{"compound": "CdCa3Sr2O6", "space_group": "Fddd", "method": "r²SCAN", "E_f [eV/atom]": -2.80}
{"compound": "Al2Ta4C3 (01-13) surface", "space_group": "P-3m1", "method": "r²SCAN", "WF [eV]": 3.85}
{"compound": "CuAc2CsTeSe3", "space_group": "Cmcm", "method": "r2SCAN+rVV10", "K_0 [GPa]": 37}
{"compound": "LiCuSiS3", "space_group": "P21", "system": "(100) surface, against: water", "method": "band alignment (HSE06, as a correction to r2SCAN+rVV10)", "height of the HSE06 conduction band edge above the water reduction level at pH 7 [eV]": 1.32, "OER driving force of photogenerated holes at pH 7 from HSE06 [eV]": 0.55, "lesser of the H₂ and O₂ evolution margins in neutral water at the lowest-energy facet with the HSE06 hybrid functional [eV]": 0.55}
{"compound": "In5IrY3", "space_group": "P-62m", "method": "r²SCAN", "mean atomic volume [Å³/atom]": 24.0}
{"compound": "titanium dioxide", "space_group": "Cmcm", "method": "r2SCAN+U", "K_0 [GPa]": 137, "lab value": "TiO2 (phase not stated): bulk modulus 215 GPa"}
{"compound": "tetragonal zirconium oxysulfide", "space_group": "P4/nmm", "method": "HSE06", "calculated minimum direct band gap [eV]": 1.60, "calculated E_gap with SO coupling [eV]": 1.55, "ρ [g/cc]": 5.68, "energy relative to competing phases [meV per atom]": 27, "lab value": "ZrOS (cubic, P213): density 4.87 g/cm³"}
{"compound": "GeV2O6", "space_group": "P-1", "method": "r2SCAN+U", "K_0 [GPa]": 153}
{"compound": "PdMgTe (3 3 1) surface", "space_group": "F-43m", "method": "r²SCAN", "γ_surf [J/m2]": 0.76}
{"compound": "Mg2BiLi3O6", "space_group": "C2/m", "system": "neutral O vacancy", "method": "r2SCAN+rVV10 with the RPA's correction", "RPA-corrected oxygen vacancy formation energy [eV]": 2.80}
{"compound": "Ti3Os5Ge2", "space_group": "P4/mbm", "system": "(110) surface", "method": "r²SCAN", "remark": "perhaps lowered by a distortion", "γ_surf [J/m2]": 1.87}
{"compound": "Zr5Hf2B4N4 (10-17) surface", "space_group": "R-3m", "method": "r²SCAN", "γ_surf [J/m2]": 2.32}
{"compound": "Bi2PbS4", "space_group": "R-3m", "method": "r2SCAN+rVV10", "E_f [eV/atom]": -0.49}
{"compound": "NbGaBa2O6 (10-12) surface", "space_group": "P-3m1", "method": "r²SCAN", "γ_surf [J/m2]": 1.13}
{"compound": "Ga2BeO4 (01-12) surface", "space_group": "R-3", "method": "r²SCAN", "γ_surf [J/m2]": 1.50}
{"compound": "La4Zn2NbVO12", "space_group": "P-1", "method": "r²SCAN", "E_f [eV/atom]": -3.10}
{"compound": "W6Cu6BiBa11O36", "space_group": "P1", "method": "r2SCAN+U", "shear modulus [GPa]": 54, "modulus of elasticity [GPa]": 139}
{"compound": "Zn2MgLi4S5 (1 0 0) surface", "space_group": "P-4m2", "method": "r²SCAN", "γ_surf [J/m2]": 0.60}
{"compound": "AlCu16La15O48", "space_group": "Cm", "method": "r2SCAN+U", "largest site-resolved magnetic moment [μ_B]": 0.81, "saturation magnetization [T]": 0.00}
{"compound": "beryllium aluminate", "space_group": "Fd-3m", "method": "r2SCAN+rVV10", "mean atomic volume [Å³/atom]": 8.1, "lab value": "BeAl2O4 (Pnma): volume 8.16 Å³/atom (diffraction)"}
{"compound": "Cd2Os2Ti3", "space_group": "I4/mmm", "method": "r²SCAN", "remark": "the magnetic order is undecided", "largest site-resolved magnetic moment [μ_B]": 0.32, "saturation magnetization [T]": 0.00, "abs(P(E_F)) [%]": 0.00, "energy of the lowest non-ferromagnetic order relative to the ferromagnetic state [meV per magnetic atom]": -1}
{"compound": "Ti2ZrN3", "space_group": "Immm", "method": "r²SCAN", "mean atomic volume [Å³/atom]": 10.4}
{"compound": "SnZn19Te20", "space_group": "P-4", "system": "without spin polarization", "method": "r2SCAN+rVV10", "mean atomic volume [Å³/atom]": 28.9}
{"compound": "KSr9Cu9P9", "space_group": "R3m", "method": "r2SCAN+rVV10", "exfoliation energy [meV/Å^2]": 40.8, "exfoliation energy without dispersion correction [meV/Å^2]": 33.8}